Formula & Space group & System & Method & Volume per atom [A^3/atom] & experimental value \\
\hline
Mo$_2$WSe$_4$Te$_2$ & P$\bar{6}$m2, #187 & - & LDA & 21.9 & - \\
4Hb-TaS$_2$ & P6$_3$/mmc, #194 & biaxially strained by +1% in the (0001) plane & vdW-DF3-opt1 & 19.0 & unstrained TaS2 (Fmm2): volume = 35.06 Å³/atom (diffraction) \\
AlMo$_4$W$_2$Ti & R3m, #160 & - & EAM (force field) & 16.3 & - \\
W3ReO12 & Cm & - & r²SCAN & 13.8 & - \\
Mn3Al5 & Cmmm & -0.75% biaxial strain in the (001) plane & PET-OMat-S (machine-learned potential) & 13.7 & - \\
C$_5$H$_4$N$_2$O$_3$Se$_2$ & P$\bar{1}$, #2 & under an applied pressure of 2 GPa & HSE06+D3 & 10.8 & - \\
AlCuAgNi & Pmmm, #47 & biaxially strained by +1% in the (001) plane & mBEEF & 13.1 & - \\
NbBa$_3$O$_5$ & Immm, #71 & - & PBEsol & 17.1 & - \\
W$_3$NbS$_3$Se$_5$ & P3m1, #156 & under an applied pressure of 1 GPa & rev-vdW-DF2 & 19.4 & - \\
CuV$_3$Ti$_2$ & R$\bar{3}$m, #166 & - & TM & 14.3 & - \\
VRu3 & Imm2 & - & mBEEF & 13.2 & - \\
AlCoNbLi & F$\bar{4}$3m, #216 & -2.4% [110] uniaxial strain & PBEsol & 12.7 & - \\
TiSr$_2$O$_3$F$_2$ & P4/nmm, #129 & - & PBEsol & 13.8 & - \\
Ga$_4$Pd$_2$Sc & R$\bar{3}$m, #166 & - & HSE06 & 16.8 & - \\
Cu$_3$In$_2$ & R$\bar{3}$m, #166 & - & r²SCAN & 17.0 & - \\
Ca$_3$GeO & Imma, #74 & - & MACE-MPA-0 (machine-learned potential) & 21.7 & Ca3GeO (Pm-3m): volume = 21.14 Å³/atom (diffraction) \\
NiPdFe & I4mm, #107 & - & PBEsol & 12.2 & - \\
Rh$_5$Ru$_5$Cr$_2$ & P$\bar{4}$m2, #115 & - & PBEsol & 13.1 & - \\
CrNb$_3$Zr$_2$N$_6$ & P3m1, #156 & moments aligned ferromagnetically & PBEsol & 10.5 & - \\
Pt$_7$Ti & I4/mmm, #139 & biaxially strained by +0.5% in the (001) plane & PET-OMat-S (machine-learned potential) & 15.5 & - \\
BaSrPd2Rh4In8 & P2/m & - & PET-OMat-S (machine-learned potential) & 22.9 & - \\
β-ZrSi & Cmcm & - & r²SCAN & 17.6 & volume = 17.49 Å³/atom (diffraction) \\
C18H8N4O2 & C2/m & at 2 GPa & MACE-MPA-0+D3(BJ) (machine-learned potential) & 9.2 & C18H8N4O2 (C2/m) at ambient pressure: volume = 10.04 Å³/atom (296 K, diffraction) \\
SnCu$_3$CdMg & P6$_3$mc, #186 & - & HSE06 & 16.6 & - \\